C11H15CuCl2N2O2 in P1, no. 1, under 1 GPa pressure / LDA (remark: doubtful) / average electron effective mass 5.24 m_0
lithium barium orthosilicate (Li2BaSiO4) in I-42m, no. 121 / HSE06 / theoretical minimum direct band gap 6.505 eV / median of the optical transition energies 12.67 eV
Au3Ga4Sr2Zn in P-4m2, no. 115 / PBEsol (remark: without LO-TO splitting) / highest Γ-point phonon frequency 190 1/cm
C4Cl3CoO4Pb in R3, no. 146 / PET-OMat-S+D3(BJ) (machine-learned potential) (remark: without LO-TO splitting) / highest Γ-point phonon frequency 2112 1/cm
Co3Ni4 in I4/mmm, no. 139 / r2SCAN-L (remark: doubtful: it includes the strain energy of another functional's geometry) / formation energy from the elements 0.0 eV per atom
Al4InPSb4 in I-4, no. 82 / r2SCAN / formation energy from the elements -0.3 eV per atom
lead orthogermanate (Pb2GeO4) in I4/mmm, no. 139 / LAK (remark: doubtful: it includes the strain energy of another functional's geometry) / formation energy from the elements -1.5 eV per atom
dolomite-type MgCdC2O6 in R-3, -1.5% uniaxial strain along [11-20] / HSE06 / average electron effective mass 0.92 m_0
cesium hexafluorobromate (CsBrF6) in R-3m, no. 166, -3% uniaxial deformation along [0001] / r2SCAN / average volume per atom 18 Å3/atom [experimental value: unstrained CsBrF6 (R-3): volume = 17.48 Å³/atom (diffraction)]
C7Ge5 in Cm, no. 8, biaxial ε_∥ = -1.2%, (001) plane / PBEsol / average in-plane stress (tensile positive) -2.916 GPa
Ag7Cu in Fm-3m, no. 225, biaxial ε_∥ = -1%, (100) plane / r2SCAN / average volume per atom 16 Å3/atom
AlInO6Si2 in P312, no. 149 / LDA (remark: doubtful: the gap is so narrow that the bands may be inverted) / hole conductivity effective mass (directional harmonic mean) 5.390 m_0